Simulation summary

PBE gives Co4GeTi (space group #187) an average volume per atom of 11.8 A^3/atom.
PBE predicts that Ca6SiGeO2 (space group #44) (uniaxial strain ∥ [100]: +1.6%) has an average volume per atom of 21.5 A^3/atom.
LDA gives RbO (space group #71) an average volume per atom of 20.5 A^3/atom.
PBEsol predicts that Pb2ZrRuO6 (space group #123) has an average volume per atom of 13.2 A^3/atom.
PBEsol gives osmium monosilicide (space group #194) (initialized in the wurtzite phase) an average volume per atom of 17.2 A^3/atom. Experimentally, OsSi (P213) has a volume of 13.22 Å³/atom (diffraction).
GFN1-xTB (tight binding) gives Sn7Si9 (space group #160) (under biaxial strain of -3% in the (0001) plane) an average volume per atom of 25.5 A^3/atom.
PBE+U predicts that NaMnTi3O8 (space group #8) has an average volume per atom of 11.6 A^3/atom.
r²SCAN predicts that HgCuMgO3 (space group #25) (at 12 GPa) has an average volume per atom of 10.5 A^3/atom.